First-principles data

When La2MnAlO6 [P4/mmm, No. 123] (at a pressure of 8 GPa) is calculated with HSE06, the largest local magnetic moment (spin contribution) is 3.345 μ_B. When double perovskite Ba2NiMoO6 [Fm-3m] is calculated with HSEsol (remark: not the ground state), the largest local magnetic moment (spin contribution) is 1.739 μ_B. In the lab, it shows an ordered moment of 2.04 μB (for Ni, neutron powder diffraction). We ran PBEsol on La3FeAl2O9 [P4/mmm, No. 123] (ε_biax = +2% in the (110) plane) (remark: doubtful) and found that its largest local magnetic moment (spin contribution) is 2.100 μ_B. When Na8VP4 [Fd-3m, No. 227] is calculated with PBE, the largest local magnetic moment (spin contribution) is 0.910 μ_B.